Computed values

| formula | symmetry | system | expt. | theory | remark | result |
|---|---|---|---|---|---|---|
| PtCs2I6 | Fm-3m | +1.5% biaxial strain in the (111) plane | - | GGA-PBEsol | doubtful | hole mass (harmonic mean over directions) 0.841 m_e |
| Sr6Ca6SnSi5 | P-6 | +1.5% biaxial strain in the (0001) plane | - | PET-MAD-S 1.6+D3(BJ) (machine-learned potential) | - | energy relative to the unstrained cell 3.299 meV/atom; mean in-plane stress, positive in tension 1.120 GPa |
| Al3InSTe5 | Cm | at 4.5 GPa | - | DD-r²SCANH | - | computed smallest direct gap 1.260 eV |
| Cd3BeTeS3 | Amm2 | - | - | HSE | - | onset of strong absorption (10 per μm) 3.689 eV; reflectance at 589 nm 18.44 %; refractive index at 589 nm 2.505; extinction coefficient at 589 nm 0.018; refractive index at 193 nm 2.655; extinction coefficient at 193 nm 1.510 |
| C18H16O4S2 | P21/c | at 2 GPa | C18H16O4S2 (P21/c) at ambient pressure: volume 10.39 Å³/atom (293 K, diffraction) | LDA | - | volume 8.3 Å³ per atom |
| BaLaFeTaO6 | I-4 | - | - | PET-OMat-S (machine-learned potential) | - | volume 13.7 Å³ per atom |
| NbKO3 | P4mm | +2% biaxial strain in the (110) plane, other dimensions held | - | GLLB-SC | - | computed band gap 3.68 eV |
| SnScIO6 | P312 | - | - | WC | - | mean electron mass 0.72 electron masses |